Calculated properties

With PET-OMAD-S (machine-learned potential), we obtain for TiMo3 (space group Cmmm) an average volume per atom of 15.3 Å³/atom.

With GW (G₀W₀@r2SCAN), we obtain for Ge replacing Ga in CsGaS3 (space group P21/c) (1 in 8) (remark: doubtful) a theoretical max. energy gap near EF of 1.830 eV. Experimentally, undoped CsGaS3 (P21/c) has a band gap of 2.78 eV (powder, optical absorption edge).

Calculations on a neutral Cu-on-Ag antisite defect in Ag2CuSnSe4 (space group I-42m) (32-atom cell, from the pure elements) with mBEEF (remark: doubtful: it includes the strain energy of another functional's geometry) yield a formation enthalpy of -0.16 eV.

Calculations on S substituting for As (site 1 of 4) in Ga2Al2B3As7 (space group I-4m2) (7.14% S) with r2SCAN+D3(BJ) yield a net spin magnetisation per cell of 0.962 μ_B and a largest local magnetic moment (spin contribution) of 0.339 μ_B.

Calculations on a neutral I monovacancy (site 1 of 2) in Sc7NiI12 (space group R-3) (40-atom cell) with HISS yield a net spin magnetisation per cell of 3 μ_B and a largest local magnetic moment (spin contribution) of 0.827 μ_B.

With MS-B86bl, we obtain for Zr4IrPt7Ag4 (space group Immm) (middle pair) a density of electronic states g(E) within roughly 0.4 eV on either side of the Fermi level of 0.368 states/eV per atom.

With optPBE-vdW, we obtain for IrNi6Cu2Ag3 (space group Immm) (remark: doubtful: it includes the strain energy of another functional's geometry) an IrNi6Cu5–IrNi6Ag5 mixing energy (Immm endmembers as reference) of 41.36 meV per atom.

Calculations on the Ir4CoAl5 (1 1 0) surface (space group P4/mmm) (6.3 Å film) with r2SCAN meta-GGA yield a density of electronic states g(E) within roughly 0.2 eV on either side of the Fermi level of 0.464 states/eV per atom and an electron spin polarization in an energy window around EF of -14.78 %.

Calculations on the CaScZnGa (1 1 0) surface (space group F-43m) (12.2 Å film) with r2SCAN meta-GGA yield a density of electronic states g(E) within roughly 0.2 eV on either side of the Fermi level of 0.484 states/eV per atom.

Calculations on Tl replacing In (site 1 of 2) in In2Ga3Al2P7 (space group R3m) (16.7% Tl) with HSE06 hybrid DFT yield a length of lattice vector a of 3.955 Å, a c of 68.03 Å, a doped-site bond distance d_avg, averaged over the 4 nearest neighbours of 2.537 Å and a per-atom volume change ΔV/V0 of 0.240 %.

Calculations on Sr2Cu (space group I4/mcm) with DFT (PBEsol) yield an enthalpy of formation of 0.06 eV/atom.

With optB86b-vdW, we obtain for the (110) surface of Sc5GeS4 (space group I4/m) (11.7 Å film) (remark: doubtful: it includes the strain energy of another functional's geometry) a surface formation energy of 1.10 J/m2.

With DFT (PBEsol), we obtain for MoGeO2 (space group R-3m) an elastic-constant Debye temperature TD of 498.5 K.

Calculations on the Sc5Ir4In (1 1 0) surface (space group P4/mmm) (4.4 Å film) with HSE06 hybrid DFT yield a workfunction of 3.76 eV.

Calculations on CoIrAl6 (space group Cm) with PBEsol+DMFT yield a largest persistent d-electron local moment in the paramagnet of 0.663 μ_B, a maximum short-time (τ = 0) d-shell moment of 1.565 μ_B and a quasi-particle mass in units of the bare band mass of 1.586.

Calculations on vanadium replacing Zn in ilmenite-type ZnTiO3 (space group R-3) (1 in 14) with AK13 yield a theoretical max. energy gap near EF of 2.476 eV and a theoretical occupied-unoccupied gap of 0.818 eV. In experiments on undoped ZnTiO3 (R-3), the band gap is 3.06 eV.

Calculations on a neutral Ti-on-Zr antisite defect in Zr2TiSn2Se10 (space group C2/m) (30-atom cell) with evGW@r2SCAN yield a theoretical max. energy gap near EF of 0.905 eV and a theoretical occupied-unoccupied gap of 0.905 eV.

Calculations on YAg6Al4 (space group P-6m2) with DFT (PBEsol) yield a density of electronic states g(E) within roughly 0.4 eV on either side of the Fermi level of 0.339 states/eV per atom.

With r2SCAN meta-GGA, we obtain for As replacing Pb (site 1 of 2) in Pb3O4 (space group Pbam) (1 in 12) (remark: doubtful) a net spin magnetisation per cell of 0.333 μ_B and a largest local magnetic moment (spin contribution) of 0.061 μ_B.

Calculations on Zr3MoC2N2 (space group Cm) with r2SCAN meta-GGA yield a length of lattice vector a of 10.74 Å, a unit-cell edge length b of 3.238 Å, a c of 5.588 Å, a volumetric mass density of 7.313 g/cm^3, an average nearest-neighbor distance ⟨dNN⟩ of 2.224 Å and a conventional unit cell angle β of 99.78 °.

Calculations on a neutral Al-on-Ga antisite defect (site 1 of 3) in ordered In0.2Ga0.6Al0.2Sb (space group P1) (30-atom cell, from the pure elements) with TM (remark: doubtful: it includes the strain energy of another functional's geometry) yield a formation enthalpy of 0.07 eV.

With r2SCAN meta-GGA, we obtain for the SrRh2 (10-10) surface (space group P63/mmc) (14.0 Å film) a density of electronic states g(E) within roughly 0.2 eV on either side of the Fermi level of 1.054 states/eV per atom.

With rev-vdW-DF2, we obtain for a neutral Ti monovacancy (site 2 of 3) in NbTi3O8 (space group Pmm2) (24-atom cell) (remark: doubtful: a missing or small moment may come from starting with too little spin, or none) a density of electronic states g(E) within roughly 0.4 eV on either side of the Fermi level of 0.669 states/eV per atom.

With HSE06 hybrid DFT, we obtain for ordered Cs2La2Bi2Se0.5S0.5 (space group Cmmm) (remark: doubtful: it includes the strain energy of another functional's geometry) an enthalpy of formation of -1.19 eV/atom.